## magnesium bismuth antimonide (Mg₃BiSb) (P3m1, #156), neutral V_Mg defect
r2SCAN+rVV10 results
ΔM_tot per vacancy: 0.00 μ_B

## MgSiAsP (I2₁2₁2₁, #24)
HSE06 with spin-orbit coupling where it matters, at 300 K results
HSE06 density-of-states hole mass mdh: 0.42 m₀

## strontium zinc nitride (Sr₂ZnN₂) (I4/mmm, #139)
first-order quasi-harmonic phonons in HSE06 (with r2SCAN's k-mesh correction) results
mean atomic volume at 300 K from the HSE06 hybrid functional with lattice vibrations included: 19.27 Å3/atom
fraction of the positive expansion contribution compensated by NTE modes (mode Grüneisen parameter γi < 0) at 300 K, calculated with HSE06: 0.00 %
lab value: volume 19.24 Å³/atom (diffraction)

## ordered Ga₀.₈₇₅Al₀.₁₂₅As (F-43m, #216)
QSGW results
theoretical band gap: 1.85 eV

## CaRh₆Si₃Sb (P-6m2, #187)
r2SCAN results
magnetic moment per atom: 0.00 μB per atom

## SrLaNi8B2 (P6/mmm), (10-11) surface, no spin
PBEsol results
γ_surf: 1.82 J/m²

## SrRu2B2 (Fddd)
r2SCAN results
formation enthalpy: -0.35 eV per atom

## Cu₂ZnGeTeSe₃ (Cm, #8)
r2SCAN+rVV10 results
magnetic moment per atom: 0.00 μB per atom

## gadolinium yttrium niobium oxide (Gd₇YNb₈O₃₂) (C2, #5)
r2SCAN results
G-modulus: 60 GPa
Young's modulus (Y): 158 GPa

## calcium tin selenide (CaSnSe₂) (R-3m, #166), neutral V_Se defect
r2SCAN results
ΔM_tot per vacancy: 0.00 μ_B

## intermetallic Li₆Pt₂Cu (P6/mmm, #191)
r2SCAN results
average volume per atom: 13.4 Å3/atom

## vanadium ruthenium phosphide (VRuP₂) (Pmc2₁, #26)
r2SCAN results
magnetic moment per atom: 0.00 μB per atom

## MgZn₂(AsO₄)₂ (P2₁/c, #14), (0 1 1)-oriented surface
r2SCAN results
valence band maximum below the vacuum level: 7.73 eV

## neodymium manganese iridium silicide (NdMnIrSi₂) (P4/nmm, #129)
r2SCAN results
formation enthalpy: -0.85 eV per atom

## calcium chromium hafnium oxide (Ca₂₃CrHf₄O₃₂) (P2/m, #10), (0 1 0)-oriented surface
r2SCAN results
γ_surf: 0.82 J/m²

## zirconium carbide (Zr₆C₅) (C2/m, #12)
PBEsol results
magnetic moment per atom: 0.00 μB per atom